Calculated properties

According to r²SCAN+U, MgMnO2 (R-3m) (temperature: 300, grain: 20) has a four-phonon scattering fraction for heat-carrying modes at 300 K from the Boltzmann transport equation with r2SCAN+U of 9.3 % and a MFP above which phonons contribute half of κ_L at 300 K from the Boltzmann transport equation with r²SCAN+U of 24.6 nm.
At the GGA-PBEsol level, LiSc3Au4 (Im-3m) shows a mean atomic volume of 18.1 Å^3/atom.
According to r²SCAN, Y2Au2Sn (P42/mnm) has a D_calc of 9.83 g/cc, a cohesive energy E_c of 4.57 eV/atom and a DOS(E_F) of 0.34 per eV per atom.
At the r²SCAN+rVV10 level, Rb2CaSnTe4 (I-42m) shows a mean atomic volume of 37.3 Å^3/atom.
At the B3LYP level, K2TlY2ScS6 (C2/m) shows a mean atomic volume of 26.1 Å^3/atom.
At the r²SCAN+rVV10 level, the (100) surface of AlSb (F-43m) shows a surface energy σ of 0.99 J m⁻².
According to r²SCAN, ScMgSb (P4/nmm) has a net magnetization of 0.00 μB/atom.
According to TASK, LiYGe2Se4 (Cm) has a computed E_g of 1.07 eV.
At the Boltzmann equation in r²SCAN level, Cu2CdGeSe2S2 (C2) shows a ratio of coherence conductivity κ_c to total lattice thermal conductivity κ_L at 300 K (BTE with the r2SCAN functional) of 2.70 %, a ratio of κ_L in the most conductive direction to that in the least conductive at 300 K (Boltzmann transport, r²SCAN) of 1.13, a r2SCAN BTE phonon thermal conductivity κ_ph in the direction of poorest heat conduction at 300 K of 3.45 W/mK, a ⟨Γ/ω⟩ (phonon BTE, r2SCAN, 300 K) of 3.31 % and an isotropic average of the lattice thermal conductivity tensor at 300 K (Boltzmann transport, r2SCAN meta-GGA) of 3.68 W/mK.
Experimentally, NbRu (P4/mmm) has a volume of 15.21 Å³/atom (diffraction). At the r²SCAN level, β′-NbRu shows a mean atomic volume of 15.8 Å^3/atom.
According to strained cells' levels (r²SCAN, without spin-orbit coupling), HgCd2SeS2 (Cmc21) has a valence-band deformation potential of 2.2 eV.
Experimentally, SiC (R3m) has a volume of 10.33 Å³/atom (diffraction). According to HSE, SiC (P63) has a mean atomic volume of 10.7 Å^3/atom.
According to Boltzmann equation in r²SCAN, PbCu9Cd3Sb3S13 (R3) (temperature: 300) has a r2SCAN average phonon linewidth-to-frequency ratio at 300 K of 37.1 %.
At the full matrix elements in PBEsol, on HSE06's bands level, 2H-molybdenum(IV) selenide shows a μ_p (full-matrix-element calculation) of 150 cm²/Vs.
According to r²SCAN+rVV10, Mg3Si(BO3)2(CO3)2 (R-3) has a D_calc of 3.26 g/cc, a formation energy with respect to competing phases of 26 meV per atom and a cohesive energy E_c of 6.16 eV/atom.
According to HSE, Cu7MgGe8O24 (P2/m) has a computed E_g of 3.94 eV.
At the r²SCAN+rVV10 level, Sn5Te4I (I4/m) shows a net magnetization of 0.00 μB/atom.
According to r²SCAN, ZnMn3O7 (P63) has an enthalpy of formation of -1.92 eV/atom.
At the r²SCAN+rVV10 level, TiTaS4 (P2/m) shows a K_0 of 46 GPa.
At the Boltzmann equation in r²SCAN+rVV10 level, AgIn3Sb2Te2 (P-4m2) (temperature: 300) shows a mode-averaged phonon linewidth normalized by frequency at 300 K in r2SCAN with van der Waals corrections of 2.7 % and a ratio of coherence conductivity κ_c to total lattice thermal conductivity κ_L at 300 K (BTE with the r2SCAN functional) of 3.25 %.
At the r²SCAN level, Ca10Se3F16 (Pmm2) shows a K_0 of 73 GPa.
According to r²SCAN, NbV2Si (P42/mmc) has an enthalpy of formation of -0.40 eV/atom.
Measurements on GaSb0.25As0.75 (alloy, F-43m) find a band gap of 1.08 eV (film, 300 K, photoemission). At the DD-RSH-CAM with spin-orbit coupling level, ordered GaSb0.25As0.75 (P-43m) shows a computed E_g of 0.74 eV.
At the HSE level, pyrite-type zinc dioxide shows a mean atomic volume of 9.7 Å^3/atom.
According to HSE, full-Heusler Ba2AuSb has a computed minimum vertical gap between the valence and conduction bands of 1.34 eV.
At the r²SCAN level, NaHg4 (I4/m) shows a K_0 of 25 GPa.
At the r²SCAN level, CuZnAlWN4 (I-4) (temperature: 300) shows a c-axis lattice thermal conductivity at 300 K from the Boltzmann transport equation with r2SCAN of 12.40 W/mK.
At the r²SCAN, from the optical spectrum level, CaMgNi4 (F-43m) shows an intraband plasma energy ħω_p of 3.36 eV.
According to HSE, Tb4Ga2O9 (P21/c) (remark: 4f levels left out) has a computed E_g of 5.08 eV.
At the Boltzmann equation in r²SCAN level, MgBeSiO4 (Cmcm) (temperature: 300) shows an isotropic average of the lattice thermal conductivity tensor at 300 K (Boltzmann transport, r2SCAN meta-GGA) of 32.07 W/mK, a r2SCAN phonon thermal conductivity κ_ph in the direction of poorest heat conduction at 300 K of 20.9 W/mK, a ratio of κ_L in the most conductive direction to that in the least conductive at 300 K (Boltzmann transport, r²SCAN) of 2.36, a ⟨Γ/ω⟩ (phonon BTE, r2SCAN, 300 K) of 0.90 % and a ratio of coherence conductivity κ_c to total lattice thermal conductivity κ_L at 300 K (BTE with the r2SCAN functional) of 1.00 %.
According to HSE, BiAl3S3 (R3m) has a computed minimum vertical gap between the valence and conduction bands of 1.85 eV and a computed band gap with SOC of 1.48 eV.
According to r²SCAN, NaMgB4 (P6/mmm) has a shear modulus G of 89 GPa and a Young modulus of 213 GPa.